DFT results

compound, symmetry, case, measured, functional, remark, result
(11-20) ordered Hg0.5Zn0.5Se surface, P3m1, 8.3 Å film, -, PET-MAD-S 1.6 (machine-learned potential), -, surface energy per unit area 0.23 J m-2
Hf2Te3S3, Pm, "sheet, 2 layers", -, DFT (LDA), doubtful, work function 4.84 eV
ordered In0.5GaAl0.5O3, R3, "neutral gallium vacancy defect (site 2 of 2), 40-atom cell", -, DFT (PBE), -, total spin moment per cell 3 Bohr magnetons; largest atomic spin magnetic moment 0.409 Bohr magnetons
(11-20) ordered Ga0.75Al0.25As0.75Sb0.25 surface, P3m1, 8.3 Å film, -, PBE+D4, doubtful: it includes the strain energy of another functional's geometry, surface energy per unit area 0.69 J m-2
Ge3N4, P31c, "neutral Cu interstitial, 28-atom cell, N-rich", -, MACE-MPA-0 (machine-learned potential), -, defect formation energy 1.85 eV
(11-20) HfWC surface, P3m1, 4.6 Å film, -, DFT (r2SCAN), -, surface energy per unit area 3.06 J m-2
In6TeSe2S3, Cm, "nanosheet, 1 layer", -, r²SCAN+D3(BJ), -, calculated E_gap 1.98 eV
HfSiSe, P4/nmm, under -1% of biaxial strain in the (001) plane, "unstrained HfSiSe (P4/nmm): a = 3.63, c = 8.32 Å", DFT (PBEsol), -, length of lattice vector a 3.552 Å; lattice constant c 8.315 Å